DFT results

Compound	Symmetry	System	Method	Remark	Result	experiment
Cs2CaCd2Se4	C2/m	-3% biaxial strain in the (010) plane	r2SCAN meta-GGA	-	wavenumber of the lowest-lying optical phonon at the Brillouin zone centre (negative if imaginary) 47.08 1/cm; mean clamped-ion dielectric constant 4.836; zero-frequency electronic refractive index (directional average) 2.199	-
BaGa2IrRh	I-4m2, #119	-	DFT (PBEsol)	doubtful	intraband plasma energy for polarisation parallel to the c axis 2.615 eV; bulk resistivity × MFP, c direction 30.02 10⁻¹⁶ Ω m²	-
LiNaTe	P-62m, #189	-	DFT (PBEsol)	-	E_f -1.0 eV/atom	-
BiSI (bismuth sulfoiodide)	P21/m, #11	-	r²SCAN+rVV10	-	computed band gap 1.8 eV	BiSI (Pnma): band gap = 1.5 eV (powder, room-temperature diffuse reflectance)
InS6Sc3	R3, #146	-	GW (G0W0 from HSE06)	-	computed direct band gap 3.412 eV	-
Pb3S3SeSn	R3m, #160	-	TASK	-	computed band gap 1.0 eV	-
Ca2Mg3Pd2	C2/m	-	vdW-DF-C09	-	electronic DOS in a window of about ±0.2 eV centered on the Fermi energy 0.493 states/eV per atom	-
LaLiMgPd2	I-4m2, #119	ε_[100] = -0.8%, uniaxial	r²SCAN+SOC	-	electronic DOS in a window of about ±0.2 eV centered on the Fermi energy 0.461 states/eV per atom; elastic strain energy 0.272 meV/atom; uniaxial stress (+ tensile, − compressive) -0.494 GPa	-
ordered Ge0.4Si0.6	R3m, #160	-	DFT-LDA	-	E_f 0.0 eV/atom	-
zinc-blende cadmium sulfide	F-43m, #216	ε_[001] = +1%, uniaxial	DFT (PBEsol)	-	mean atomic volume 25 Å^3/atom	unstrained CdS (F-43m): volume = 24.81 Å³/atom (diffraction)
SiB6	Pm-3m	-	DFT-LDA	-	mean atomic volume 10 Å^3/atom	volume = 10.06 Å³/atom (diffraction)
Ba2CuHg	R3m, #160	-	MACE-MPA-0 (machine-learned potential)	-	wavenumber of the lowest-lying optical phonon at the Brillouin zone centre (negative if imaginary) 51.89 1/cm	-
Fr2KH3	I4/mmm	-	LDA+SOC	-	wavenumber of the lowest-lying optical phonon at the Brillouin zone centre (negative if imaginary) 28.73 1/cm	-
AlHfIrMg	F-43m, #216	-	r2SCAN meta-GGA	without LO-TO splitting	highest Γ-point phonon frequency 335 1/cm	-
Cu (copper)	-	ε_[110] = -1%, uniaxial	HISS	-	electronic DOS in a window of about ±0.2 eV centered on the Fermi energy 0.208 states/eV per atom; average electron speed at the Fermi level 15.57 10⁵ m/s	-
ordered Ba0.5Ca0.5	P4/mmm, #123	-	r2SCAN meta-GGA	-	room-temperature resistivity 95 μΩ·cm	-
Br2O2SmY	Imma, #74	ε_biax = +1% in the (001) plane, all other strains zero	rVV10	-	maximum site-projected spin moment 4.957 μ_B	-
La2Cu2GeSn	P-6m2	-	SevenNet-l3i5 (machine-learned potential)	-	E_f -0.6 eV/atom	-
GaSc3Zn2	P4/mmm, #123	-	DFT (PBEsol)	-	bulk modulus B0 85 GPa	-
Ba3SeTe2	Immm, #71	-	r²SCAN+rVV10+SOC	-	computed band gap 1.7 eV	-
ordered Si0.5Ge0.125Sn0.375	Cm, #8	ε_[100] = -1%, uniaxial	SevenNet-l3i5 (machine-learned potential)	-	elastic strain energy 0.591 meV/atom; uniaxial stress (+ tensile, − compressive) -0.717 GPa	-
BiHgRb2	Cmcm, #63	-	r2SCAN meta-GGA	-	wavenumber of the lowest-lying optical phonon at the Brillouin zone centre (negative if imaginary) -43.17 1/cm	-
NbW4Mo	C2/m	+1.5% uniaxial strain along [010]	HSE06 hybrid DFT	-	electronic DOS in a window of about ±0.2 eV centered on the Fermi energy 0.290 states/eV per atom; elastic strain energy 3.985 meV/atom; uniaxial stress (+ tensile, − compressive) 5.066 GPa	-
TiSiC2	R3m	+2% biaxial strain in the (0001) plane	rev-vdW-DF2	-	mean atomic volume 12 Å^3/atom	-